Computed values

orthorhombic CuInTe2 in Pmn2_1, #31 by SCAN => calculated bandgap energy 0.0 eV; vs lab value: CuInTe2 (I-42d): band gap = 1.06 eV
tetragonal YRh2P2 in P4/nmm, #129 by r²SCAN => mean atomic volume 16 Å³ per atom
monoclinic Ca2Pt2In in C2/c, #15, under biaxial strain of +0.5% in the (100) plane by r²SCAN => mean atomic volume 23 Å³ per atom
tetragonal Mn3FeNi2 in P4/mmm, #123 by vdW-DF-cx => density of states within about 0.2 eV of the Fermi energy 0.980 states/eV per atom, spin polarization near the Fermi level 7.64 %, maximum local spin moment 3.440 μB
Cr2Co3Ir3 in Fmmm by GGA-PBEsol (remark: doubtful) => density of states within about 0.2 eV of the Fermi energy 0.984 states/eV per atom, spin polarization near the Fermi level 25.39 %, maximum local spin moment 1.463 μB
tetragonal InAlP2 in P-4m2, #115, ε = +3% along [001], all other strain components zero by HSE06@PBE => calculated bandgap energy 2.2 eV; vs lab value: Al0.5In0.5P (alloy, F-43m): smallest direct gap = 2.69 eV (film, 5 K)
rhombohedral Rh3Cu2 in R-3m, #166 by r²SCAN (remark: doubtful: two programs disagree under PBEsol) => cell length c 31.84 Å
rhombohedral Ba2AuSe2Br in R-3m, #166 by SCAN => calculated direct band gap 2.559 eV
CuZnGa2 in Cmcm, -3% biaxial strain in the (010) plane by HSE => calculated bandgap energy 0.0 eV
monoclinic PtCoAl in C2/m, #12 by r²SCAN (remark: doubtful) => Voigt–Reuss–Hill shear modulus 66.09 GPa, Hill Young's modulus E_H 176.6 GPa, ν_H 0.336, polycrystalline longitudinal sound velocity 4.775 km/s, shear sound speed (polycrystalline) 2.374 km/s, θ_D^el 335.1 K
orthorhombic Zr3Pt4Ge4 in Immm, #71 by LDA (remark: doubtful: it includes the strain energy of another functional's geometry) => enthalpy of formation -0.8 eV per atom
orthorhombic CH2ClI in Pna2_1, #33 by r2SCAN+D3(BJ) => mean atomic volume 20 Å³ per atom; vs lab value: volume = 20.71 Å³/atom (180 K, diffraction)
tetragonal La5PSb4 in I4/mmm, #139 by HSE => density of states within about 0.2 eV of the Fermi energy 0.056 states/eV per atom
Fe3InCd2 in P4/mmm by TASK => density of states within about 0.2 eV of the Fermi energy 0.465 states/eV per atom, spin polarization near the Fermi level -53.57 %, maximum local spin moment 3.128 μB
tetragonal MnReIr8 in P4/m, #83, parallel spin configuration by AM05 => net magnetic moment μ 0.2 Bohr magnetons per atom
monoclinic SbO2IF8 in P2_1/c, #14 by r2SCAN+D3(BJ) => frequency of the lowest Γ-point optical mode (negative values denote imaginary frequencies) 34.98 cm^-1
trigonal BiGaSeO6 in P312, #149 by PET-OMAD-S+D3(BJ) (machine-learned potential) => Voigt–Reuss–Hill shear modulus 69.02 GPa, Hill Young's modulus E_H 180.1 GPa, C11 282.2 GPa, C12 133.9 GPa, C13 96.19 GPa, C33 198.5 GPa
tetragonal HgPb3S2SeTe in I4mm, #107 by PET-MAD-S 1.6 (machine-learned potential) => frequency of the lowest Γ-point optical mode (negative values denote imaginary frequencies) -60.74 cm^-1
hexagonal CeZnPb in P6_3/mmc, #194 by HISS => net magnetic moment μ 0.4 Bohr magnetons per atom
C30H32N2O2 in P-1 by r2SCAN+D3(BJ) => frequency of the lowest Γ-point optical mode (negative values denote imaginary frequencies) 42.21 cm^-1
tetragonal Hf2IrRhPd2Ga2 in P-4m2, #115 by r²SCAN => mean atomic volume 16 Å³ per atom
monoclinic Mg2NiAu3Zn10 in Cm, #8 by GGA-PBEsol => mean atomic volume 15 Å³ per atom
monoclinic CaCrMoO6 in Cm, #8 by GGA-PBEsol => density of states within about 0.2 eV of the Fermi energy 0.403 states/eV per atom, spin polarization near the Fermi level 96.02 %, maximum local spin moment 1.375 μB
BaPd2As2 in C2/m, at 3 GPa by optPBE-vdW (remark: doubtful) => density of states within about 0.2 eV of the Fermi energy 0.482 states/eV per atom
MnS in I-4m2 by r²SCAN => net magnetic moment μ 0.0 Bohr magnetons per atom
tetragonal Ba2PrRuO6 in P4/mmm, #123, under uniaxial strain of +4.5% in the [100] direction by GGA-PBEsol (remark: doubtful: the run may have ended in a false, metastable or unconverged electronic or spin state) => mean atomic volume 15 Å³ per atom
orthorhombic TiNb3B4 in Pmm2, #25 by GGA-PBEsol => θ_D^el 803.6 K
cubic RbPbRhF6 in F-43m, #216 by RS-DDH => calculated bandgap energy 5.4 eV
triclinic Zn3CdHg2S6 in P1, #1 by HSE => θ_D^el 251.2 K
tetragonal In2B2PSb3 in P-4m2, #115 by N12 => compression modulus 71 GPa
tetragonal Fe4Pt5Ni in P4/mmm, #123, at 1.5 GPa by BEEF-vdW => density of states within about 0.2 eV of the Fermi energy 0.881 states/eV per atom, spin polarization near the Fermi level -50.32 %, maximum local spin moment 2.974 μB
V3BC3 in Imm2 by r²SCAN => enthalpy of formation -0.1 eV per atom